Computed values

HfSiC₂ [P3m1, trigonal] by HSE06@PBE → calculated band gap 1.89 eV
PbGe₃Se₄ [Pm, monoclinic], under biaxial strain of +1.5% in the (001) plane by GW (G₀W₀@PBE) → calculated band gap 1.06 eV
AgCdInSb₂ [Cmc2₁, orthorhombic], under biaxial strain of -1% in the (001) plane by PBE → calculated band gap 0.00 eV
TaV₂MoCN₃ [P3m1, trigonal], under biaxial strain of +2.4% in the (0001) plane by PBEsol → calculated band gap 0.00 eV
Al₆P₅As [Pmm2, orthorhombic], same cell size and shape as Ga₆P₅As by LDA → calculated band gap 1.23 eV
In₂GaAlSe₆ [R3, rhombohedral] by r2SCAN → calculated band gap 0.17 eV
ordered Ge₀.₂₅Si₀.₇₅ [P2/m, monoclinic], uniaxial strain ε = -0.5% along [100] by HSE06@PBE → calculated band gap 0.75 eV
ilmenite ZnSnO₃ by PW91 → calculated band gap 1.51 eV [observed: band gap = 3.7 eV (powder, optical absorption)]
Ruddlesden–Popper KLaTiO₄ by HSE06 → calculated band gap 4.09 eV [observed: band gap = 4.09 eV (powder)]
Ta2NbN3 [P-62m], +4.5% shear strain between [1-100] and [11-20] by WC → calculated band gap 0.00 eV
Pt₃Ni₃GeSi₂ [I4̄m2, tetragonal], under biaxial strain of +0.75% in the (001) plane by PBE → calculated band gap 0.00 eV
Cu₂ZnSnSe₄ [I4̄2m, tetragonal], under biaxial strain of +1.2% in the (001) plane by PBE → calculated band gap 0.00 eV [observed: unstrained Cu2ZnSnSe4 (kesterite, I-4): band gap = 1.0 eV (approximate value)]
SnSi₅Ge₆ [Cm, monoclinic] by PBEsol → calculated band gap 0.26 eV
Sc₂Ge₂Se₅ [P3̄m1, trigonal] by HSE06 → calculated band gap 1.27 eV
CdZn₂S₂Se [I4̄m2, tetragonal] by HSE06 → calculated band gap 2.50 eV
ordered W₀.₂₅Mo₀.₇₅O₃ [Pm, monoclinic], under biaxial strain of +4.5% in the (001) plane by rev-vdW-DF2 → calculated band gap 1.94 eV
In3GaP2As2 [P3m1] by PBE0 → calculated band gap 1.32 eV
VMoN₂ [P6̄m2, hexagonal], under biaxial strain of -1.5% in the (0001) plane by r2SCAN → calculated band gap 0.00 eV
Sc₃InAl₂N₆ [Cm, monoclinic] by PBE → calculated band gap 2.23 eV
InAlP2 [P-4m2], +1.6% biaxial strain in the (001) plane by HSE06@PBE → calculated band gap 2.27 eV [observed: In0.5Al0.5P (zincblende random alloy, F-43m): smallest direct gap = 2.6 eV (film, low-temperature optical absorption)]
Mg₄Ag₃Au [Im3̄m, cubic], under biaxial strain of -2.25% in the (001) plane by vdW-DF → calculated band gap 0.00 eV
SrAl₂TiO₆ [P4/mmm, tetragonal] by GW (G₀W₀@PBE) → calculated band gap 1.21 eV
ordered Cd₀.₅Zn₀.₅S [P3m1, trigonal], uniaxial strain ε = -3.6% along [11̄00] by HSE06@PBE → calculated band gap 2.34 eV
FeTe [P63/mmc], on the lattice of MnTe by AM05 → calculated band gap 0.00 eV
ordered ZnS₀.₅Se₀.₅ [P3m1, trigonal] by GLLB-SC → calculated band gap 2.48 eV
L1₂-ordered AgPt₃ by PBEsol → calculated band gap 0.00 eV
BiRuLa2O6 [R3], at 10 GPa by vdW-DF-C09 → calculated band gap 0.00 eV
Ga₂AlP₃ [P3m1, trigonal], uniaxial strain ε = +1.2% along [11̄00] by GW (G₀W₀@PBE) → calculated band gap 2.06 eV
LiBrF₆ [R3̄, rhombohedral] by PBEsol → calculated band gap 3.74 eV
Sr2HfSnO6 [P4/mmm] by rSCAN → calculated band gap 3.41 eV
AgS [F4̄3m, cubic] by PBE+D3(BJ) → calculated band gap 0.00 eV
WS₂ [P6₃/mmc, hexagonal], uniaxial strain ε = +2% along [112̄0] by PBE+D3(BJ) → calculated band gap 0.87 eV [observed: unstrained WS2 (P63/mmc): band gap = 1.35 eV (indirect, bulk)]